Computed values

MoW₂Si₆ (C222), +0.8% strain applied along the [100] axis by PET-OMAD-S (machine-learned potential) → average volume per atom 13.3 A^3/atom
SnMnS₃ (R3m) by rev-vdW-DF2 → unit-cell parameter a 3.540 Å, c 27.73 Å, calculated density 4.465 g/cc, mean distance to the closest neighbouring atom 2.451 Å
CdZnO₂ (P4/mmm), pressurized to 12 GPa by PBEsol → DOS(E_F) 0.044 states/eV per atom
GaInN₂ (R3m), pressurized to 1 GPa by LDA → average volume per atom 13.1 A^3/atom
NbSTe, 2D form by PBEsol (remark: doubtful) → N(E) within ~0.2 eV of E_F 1.128 states/eV per atom
SnTiBa₂O₆ (Fm-3m) by HSE06 → calculated E_g (direct) 4.879 eV
Sr₂SeCl₂ (Ibam) by PET-MAD-S 1.6+D3(BJ) (machine-learned potential) → ΔE_f -2.52 eV per atom
Pb₆SeTe₅ (P-3m1), -2% strain applied along the [11-20] axis by LAK → conduction-band effective mass 0.16 m₀
TiVO4 (P21/m), -1% uniaxial strain along [010] by PBEsol → average volume per atom 15.8 A^3/atom
Mg2SSe (P3m1) by PBEsol → ΔE_f -1.31 eV per atom
BiLi₅O (F-43m) by PBEsol → average volume per atom 17.1 A^3/atom
CuBa₂Se₃ (P-6) by PW91 (remark: doubtful: it includes the strain energy of another functional's geometry) → ΔE_f -1.13 eV per atom
WHfO₄ (P2₁/c), uniaxial strain ∥ [010]: +1%, transverse dimensions constant by PBE → N(E) within ~0.4 eV of E_F 0.600 states/eV per atom, energy relative to the unstrained structure 1.077 meV per atom, tension-positive uniaxial stress 2.919 GPa
ZnRbF₃ (Pm-3m), lattice parameters set to RbCdF₃ values by r2SCAN → frequency of the lowest Γ-point optical mode (negative values denote imaginary frequencies) -108.2 cm⁻¹, average electronic part of the relative permittivity 2.309, n_avg (long-wavelength limit, mean over directions) 1.520, extraordinary minus ordinary refractive index 0.000
PbGe (F-43m), on the lattice of SnGe by MS2 → N(E) within ~0.2 eV of E_F 0.116 states/eV per atom
TiCo₆SiGe₅ (P6mm), +1.5% strain applied along the [0001] axis by PBE → N(E) within ~0.4 eV of E_F 0.761 states/eV per atom, maximum local spin moment 0.000 μ_B, spin polarization around the Fermi energy -1.39 %
BaB₆ (Pm-3m) by PBEsol → ΔE_f -0.43 eV per atom [measured: formation enthalpy = -79.6 kcal/mol (298 K)]
InNaI₂O₆ (Pc), biaxially strained by +1.5% in the (001) plane by PBEsol → average volume per atom 21.8 A^3/atom
Ta₆C₂N (P312), biaxially strained by -0.75% in the (0001) plane by PBE → unit-cell parameter a 5.339 Å, c 4.974 Å, calculated density 15.20 g/cc, mean distance to the closest neighbouring atom 2.169 Å, shortest Ta nearest-neighbour distance 2.167 Å, longest Ta–X distance (X = first-shell neighbor) 2.179 Å
Cd₅S₄Se (R3m) by vdW-DF-C09 → conduction-band effective mass 0.10 m₀
Ti₂Zr₂HfN₅ (R-3m), +2% strain applied along the [0001] axis by PBEsol → average volume per atom 10.8 A^3/atom
SnSi3Ge4 (Pmm2), -1% biaxial strain in the (001) plane by PBE0@PBE → calculated bandgap energy 1.34 eV
thortveitite-type In2Ge2O7 (C2/m), at 2.5 GPa by PBE → average volume per atom 13.2 A^3/atom [measured: In2Ge2O7 (C2/m) at ambient pressure: volume = 12.54 Å³/atom (diffraction)]
Na5LiS6 (Amm2) by PBE → hole conductivity effective mass (directional harmonic mean) 0.992 m₀
ZrTiSi2 (Pmmm), at 12 GPa by r2SCAN → N(E) within ~0.2 eV of E_F 0.430 states/eV per atom, average band velocity magnitude at E_F 5.740 10⁵ m/s
MoTe₂ (P2₁/m) by rev-vdW-DF2 → N(E) within ~0.4 eV of E_F 0.367 states/eV per atom
ZrSiSe4 (P-4m2), at 0.5 GPa by PBEsol → unit-cell parameter a 4.403 Å, c 6.834 Å, calculated density 5.455 g/cc, mean distance to the closest neighbouring atom 2.535 Å, Si-site bond length averaged over the 8 nearest neighbours 2.776 Å
PbAg₂AsI (P3m1) by PBE+D3 → conduction-band effective mass 0.13 m₀
BaS₂ (Cmmm) by SevenNet-l3i5+D3(BJ) (machine-learned potential) (remark: doubtful: it relaxed to a cell whose proportions differ from the given one's by over 8%) → relative total energy (I4/mmm phase taken as zero) 49.77 meV per atom
Al₂LuLaO₆ (P4/mmm), pressurized to 1.5 GPa by rSCAN (remark: doubtful) → hole conductivity effective mass (directional harmonic mean) 1.371 m₀
NiAs₂ (C2/c), +3% strain applied along the [001] axis by PBE (remark: without LO-TO splitting) → top zone-centre optical mode 294 cm⁻¹
SnGe₉ (Imm2), biaxially strained by -3% in the (100) plane by r2SCAN → calculated bandgap energy 0.00 eV [measured: Ge0.9Sn0.1 (alloy, Fd-3m): smallest direct gap = 0.53 eV (film, 59 nm, 82 K, photovoltage spectroscopy)]